- YSc3Al2N6 in Pmm2: DFT-PBE theoretical density 4.473 g/cm^3, mean NN distance 2.154 Å, lattice parameter a 3.125 Å, cell length b 4.577 Å, cell parameter along the c axis 9.389 Å, Al-site bond length averaged over the 6 nearest neighbours 2.178 Å
- NbTe₂ in P6₃/mmc, hexagonal: PBE+D3(BJ) theoretical density 7.732 g/cm^3, mean NN distance 2.784 Å, lattice parameter a 3.638 Å, cell parameter along the c axis 13.04 Å, Te-site bond length averaged over the 3 nearest neighbours 2.784 Å; vs measured: NbTe2 (C2/m): density = 7.6 g/cm³
- NaInCl4 in R-3m: DFT-PBEsol theoretical density 3.269 g/cm^3, mean NN distance 2.647 Å, lattice parameter a 4.890 Å, cell parameter along the c axis 20.58 Å, mean first-shell distance at the Cl site 3.014 Å
- cristobalite-type GeO₂ in P4₁2₁2, tetragonal: DFT-PBEsol theoretical density 3.898 g/cm^3, mean NN distance 1.753 Å, lattice parameter a 4.981 Å, cell parameter along the c axis 7.185 Å, Ge-site bond length averaged over the 4 nearest neighbours 1.754 Å; vs measured: a = 4.99, c = 7.06 Å (α-cristobalite type); GeO2 (rutile, P42/mnm): density = 6.28 g/cm³ (298 K)
- HfSn₃O₈ in Pmmm, orthorhombic: DFT (r2SCAN) theoretical density 7.500 g/cm^3, mean NN distance 2.068 Å, lattice parameter a 3.202 Å, cell length b 6.755 Å, cell parameter along the c axis 6.782 Å, Sn-site bond length averaged over the 6 nearest neighbours 2.071 Å
- CdMg2O3 in P3m1: DFT-PBE theoretical density 4.232 g/cm^3, mean NN distance 2.020 Å, lattice parameter a 3.356 Å, cell parameter along the c axis 8.408 Å, Mg-site bond length averaged over the 4 nearest neighbours 2.021 Å
- HfTaSi₂ in Pmmm, orthorhombic: DFT-PBEsol theoretical density 10.68 g/cm^3, mean NN distance 2.640 Å, lattice parameter a 3.682 Å, cell length b 3.785 Å, cell parameter along the c axis 4.637 Å, Ta-site bond length averaged over the 12 nearest neighbours 2.865 Å
- MoNbCN in Pm, monoclinic: DFT (r2SCAN) theoretical density 8.376 g/cm^3, mean NN distance 2.176 Å, lattice parameter a 5.188 Å, cell length b 2.991 Å, cell parameter along the c axis 5.749 Å, ∠(a, c) of the conventional cell 107.2 °
- CuZrN₂ in R3̄m, rhombohedral: DFT-PBE theoretical density 6.791 g/cm^3, mean NN distance 2.227 Å, lattice parameter a 3.272 Å, cell parameter along the c axis 14.47 Å, Cu-site bond length averaged over the 6 nearest neighbours 2.269 Å
- ZrTi₂Zn₂Sn₂ in Fmmm, orthorhombic: DFT-PBE theoretical density 7.029 g/cm^3, mean NN distance 2.756 Å, lattice parameter a 5.597 Å, cell length b 9.584 Å, cell parameter along the c axis 9.779 Å, Zn-site bond length averaged over the 9 nearest neighbours 2.794 Å
- TaNb₃ in Fm3̄m, cubic, under biaxial strain of -1% in the (001) plane: DFT-PBEsol theoretical density 10.99 g/cm^3, mean NN distance 2.826 Å, minimum distance from Nb to its nearest neighbors 2.826 Å, largest Nb–ligand distance in the first coordination shell 2.826 Å, lattice strain Δd/d0 of the (001) planes 1.095 %
- ZrW3Si4 in Pmm2: DFT-PBEsol theoretical density 10.23 g/cm^3, mean NN distance 2.546 Å, lattice parameter a 3.094 Å, cell length b 7.639 Å, cell parameter along the c axis 5.187 Å, mean first-shell distance at the W site 2.790 Å
- Ba2TiNbO6 in P-3m1: DFT-PBEsol theoretical density 5.748 g/cm^3, mean NN distance 2.189 Å, lattice parameter a 5.850 Å, cell parameter along the c axis 4.985 Å, O-site bond length averaged over the 2 nearest neighbours 2.011 Å
- Li₂CoCuO₄ in I4̄m2, tetragonal: DFT-PBEsol theoretical density 5.098 g/cm^3, mean NN distance 1.930 Å, lattice parameter a 3.943 Å, cell parameter along the c axis 8.394 Å, Co-site bond length averaged over the 6 nearest neighbours 1.944 Å
- hexagonal InFeO₃: DFT-PBE theoretical density 5.974 g/cm^3, mean NN distance 2.028 Å, lattice parameter a 3.387 Å, cell parameter along the c axis 12.23 Å, Fe-site bond length averaged over the 5 nearest neighbours 1.975 Å; vs measured: a = 3.326, c = 12.191 Å (298 K, synchrotron X-ray powder diffraction)
- Ca₂Zn₃Si in R3̄m, rhombohedral: DFT-PBE theoretical density 4.287 g/cm^3, mean NN distance 2.876 Å, lattice parameter a 5.408 Å, cell parameter along the c axis 13.96 Å, Zn-site bond length averaged over the 6 nearest neighbours 2.737 Å